Calculated properties

Calculations on ScInN2 [R-3m] with rev-vdW-DF2 yield an electron effective mass m* of 0.39 m_e. With PBEsol, we obtain for Ga3NAs2 [Imm2] a cell volume per atom of 18 Å³/atom. With PET-OMAD-S+D3(BJ) (machine-learned potential), we obtain for YSc2Ga2N5 [Imm2] (uniaxial strain ε = +0.8% along [001]) an elastic strain energy of 0.713 meV/atom and an axial stress under uniaxial loading (tensile positive) of 2.585 GPa. With PBE+D3(BJ), we obtain for In4Se3S [P-6m2] a ΔE relative to the P3m1 configuration of 0.034 meV/atom and a hole effective mass (harmonic mean over directions) of 0.141 m_e. In experiments on VN (Fm-3m), the density is 6.11 g/cm³ (cubic) and a = 4.12 Å (cubic, 298 K). With PBEsol, we obtain for rock-salt VN [Fm-3m] a volumetric mass density of 6.371 g/cc, an average nearest-neighbour interatomic distance of 2.038 Å, a unit cell dimension a of 4.076 Å and an average of the 6 shortest interatomic distances from the N site of 2.038 Å. Calculations on La2C3 [I-43d] (uniaxial strain ε = -1.5% along [111]) with PBEsol (remark: doubtful: the cells may differ in a second way, such as a distortion that only some of them made, so their differences needn't come from the stated change) yield a density of states N(E) averaged over approximately E_F ± 0.4 eV of 0.480 states/eV per atom. In experiments on YAlO3 (perovskite, Pnma), the formation enthalpy is -1813.4 kJ/mol (298 K). With r²SCAN, we obtain for YAlO3 [R32] an E_form of -3.4 eV per atom. Calculations on GeSi3O8 [Cmmm] ((010) biaxial strain, ε = -1.5%) with PET-MAD-S 1.6 (machine-learned potential) yield a cell volume per atom of 8 Å³/atom. Calculations on CoCuGe2 [Pmn2_1] ((100) biaxial strain, ε = -0.5%) with r²SCAN yield a density of states N(E) averaged over approximately E_F ± 0.2 eV of 0.363 states/eV per atom. Calculations on BiSb3Se2Te4 [Cm] ((001) biaxial strain, ε = -0.8%) with MACE-MPA-0 (machine-learned potential) yield a cell volume per atom of 33 Å³/atom. Measurements on unstrained AgCuS (room-temperature orthorhombic (beta), Cmc21) find a band gap of 1.25 eV (powder, 300 K, diffuse reflectance). With HSE06, we obtain for AgCuS [Cmcm] (+3% biaxial strain in the (001) plane) a theoretical energy band gap of 1.2 eV. With PBEsol, we obtain for CrMoN2 [R-3m] (remark: not the ground state) a volumetric mass density of 7.902 g/cc, an average nearest-neighbour interatomic distance of 2.070 Å, a unit cell dimension a of 2.926 Å, a c lattice constant of 14.96 Å and an average of the 6 shortest interatomic distances from the Cr site of 2.038 Å. Calculations on L10 MnPt (+3% biaxial strain in (001), no Poisson relaxation) with RPBE yield a net magnetic moment μ of 0.0 μB per atom. Calculations on MgNd2Cu2 [P4/mbm] (-2.4% biaxial strain in (001), no Poisson relaxation) with PBEsol (remark: doubtful) yield a density of states N(E) averaged over approximately E_F ± 0.2 eV of 3.899 states/eV per atom and an elastic strain energy of 34.96 meV/atom. Calculations on TaSi3C4 [P3m1] with r2SCAN+rVV10 yield a theoretical energy band gap of 0.0 eV. With PBEsol, we obtain for cubic spinel Ge3N4 (remark: doubtful: it includes the strain energy of another functional's geometry) a relative energy vs. the P63/m polymorph of 49.12 meV/atom.